CuAu-I-type RhMn
functional: GGA-PBEsol
volume: 12.6 Å³/atom
experimental value: volume 13.75 Å³/atom (diffraction)